Calculated properties

Compound; Symmetry; Case; Functional; Remark; Result; expt.
ZnPtVLi; No. 216; -; LAK; -; conduction-band effective mass 0.46 m_0; -
Al3Tl4AgBa2; No. 115; -; r²SCAN; -; mean density of states in a window of roughly ±0.2 eV centred on E_F 0.399 states/eV per atom; -
ordered Sn0.75Si0.75Ge0.5C; No. 156; external pressure of 1 GPa; r²SCAN; -; mean density of states in a window of roughly ±0.4 eV centred on E_F 0.122 states/eV per atom; -
Rh4MnTi5; No. 123; -; HSE; -; E_form -0.71 eV atom⁻¹; -
copper selenophosphate; No. 121; -; TPSSh; -; calculated band gap 0.83 eV; Cu3PSe4 (Pmn21): band gap = 1.4 eV (powder, 295 K, diffuse reflectance)
Ni2MgSi3; No. 139; -; MS1; -; mean density of states in a window of roughly ±0.4 eV centred on E_F 0.471 states/eV per atom; -
CoAuS2; No. 166; -; GGA-PBEsol; -; "modulus of rigidity (Hill average) 45.74 GPa; polycrystalline Young's modulus (Hill) 122.5 GPa; elastic modulus C11 173.1 GPa; elastic modulus C12 69.18 GPa; elastic modulus C13 89.48 GPa"; -
MnCr2ZrO8; No. 8; -; r²SCAN; doubtful: the gap is so narrow that the bands may be inverted; reciprocal of the direction-averaged inverse hole effective mass 0.689 m_0; -
Ag3LaO4; No. 223; -; SevenNet-0 (machine-learned potential); -; E_form -1.13 eV atom⁻¹; -
Fe3Se4; P63/m; -; PET-OMat-S (machine-learned potential); without LO-TO splitting; highest optical phonon frequency at Γ 228 1/cm; -
C4H10O; No. 1; -; rVV10; doubtful; V/N 7.4 A^3/atom; volume = 7.99 Å³/atom (110 K, diffraction)
PbNiTi; No. 216; at the lattice parameters of TiPtPb; r2SCAN0; -; net magnetization 0.00 μ_B/atom; -
Mo4TaNi; No. 65; -; r²SCAN; -; V/N 15.4 A^3/atom; -
ZnCoIr2; No. 12; all spins aligned parallel; GGA-PBEsol; -; V/N 13.1 A^3/atom; -
CoIrScSi; No. 216; -; GGA-PBEsol; -; "mean density of states in a window of roughly ±0.2 eV centred on E_F 0.322 states/eV per atom; average band velocity magnitude at E_F 4.234 10⁵ m/s; spin polarization near the Fermi level 81.44 %; modulus of rigidity (Hill average) 72.01 GPa; polycrystalline Young's modulus (Hill) 193.4 GPa; elastic modulus C11 286.2 GPa"; -
PbTi4C3; No. 194; -; PET-OMAD-S (machine-learned potential); -; "modulus of rigidity (Hill average) 104.1 GPa; polycrystalline Young's modulus (Hill) 256.5 GPa; elastic modulus C11 331.8 GPa; elastic modulus C12 97.57 GPa; elastic modulus C13 80.96 GPa; elastic modulus C33 264.9 GPa"; -